Calculated properties

1. MnMgF5 (space group P-1): r²SCAN+U bulk modulus B_0 61 GPa
2. V2Cu2CaO8 (space group P21/c): r²SCAN+U bulk modulus B_0 75 GPa
3. alpha-thorium dicarbide (space group C2/c): r²SCAN bulk modulus B_0 124 GPa
4. Pd5Mg2 (space group C2/c): r²SCAN bulk modulus B_0 134 GPa
5. Fe12Li2P7 (space group P-6): r²SCAN bulk modulus B_0 130 GPa
6. AlGa2Fe6 (space group C2/m): r²SCAN bulk modulus B_0 144 GPa
7. ordered Ta0.5Nb0.5C (space group R-3m): r²SCAN bulk modulus B_0 325 GPa
8. LaNa3O3 (space group P-31m): r²SCAN bulk modulus B_0 65 GPa
9. potassium manganate (K2MnO4) (space group Pnma): r²SCAN+U bulk modulus B_0 31 GPa
10. AgAlGeTe4 (space group I-4): r²SCAN+rVV10 bulk modulus B_0 34 GPa
11. Cu7Zr2 (space group C2/m): r²SCAN bulk modulus B_0 152 GPa
12. CoRe3Er2 (space group P63/mmc): r²SCAN bulk modulus B_0 184 GPa
13. HfGe (space group Pnma): r²SCAN bulk modulus B_0 137 GPa
14. AuSr2Sb (space group Fm-3m): r²SCAN bulk modulus B_0 41 GPa
15. ordered Ga0.75Al0.25N (space group Pm): r²SCAN bulk modulus B_0 201 GPa
16. Sc5ZrCo4 (space group P4/mmm): r²SCAN bulk modulus B_0 90 GPa
17. ThCu5Hg (space group Pnma): r²SCAN bulk modulus B_0 125 GPa
18. GeMoO4 (space group I41md): r²SCAN+U bulk modulus B_0 247 GPa
19. elpasolite Cs2KInF6 (space group Fm-3m): r²SCAN bulk modulus B_0 37 GPa
20. actinium oxyfluoride (AcOF) (space group F-43m): r²SCAN+rVV10 bulk modulus B_0 118 GPa
21. Y2NiRu3 (space group R-3m): r²SCAN bulk modulus B_0 166 GPa
22. Ni5Lu (space group P6/mmm): r²SCAN bulk modulus B_0 172 GPa
23. Al12FeMn (space group Amm2): r²SCAN bulk modulus B_0 104 GPa
24. calcium metagermanate wollastonite: r²SCAN bulk modulus B_0 88 GPa; vs experiment: bulk modulus = 82 GPa (wollastonite)
25. Cr2Sr3O6 (space group I4/mmm): r²SCAN+U bulk modulus B_0 126 GPa
26. AlCd2AgS4 (space group I-42m): r²SCAN+rVV10 bulk modulus B_0 67 GPa
27. Ni8Mg3U (space group R3m), spin-unpolarized: r²SCAN bulk modulus B_0 151 GPa
28. monoclinic nickel tungstate: r²SCAN bulk modulus B_0 175 GPa; vs experiment: bulk modulus = 137 GPa (monoclinic wolframite, powder, high-pressure synchrotron XRD)
29. Rb2HgSnTe4 (space group I-42m): r²SCAN bulk modulus B_0 17 GPa
30. Sn4Cu3CaO12 (space group Im-3): r²SCAN+U bulk modulus B_0 202 GPa
31. GaCd2CuTe4 (space group I-42m): r²SCAN bulk modulus B_0 46 GPa
32. ScCo4Ge6 (space group I-42m): r²SCAN bulk modulus B_0 148 GPa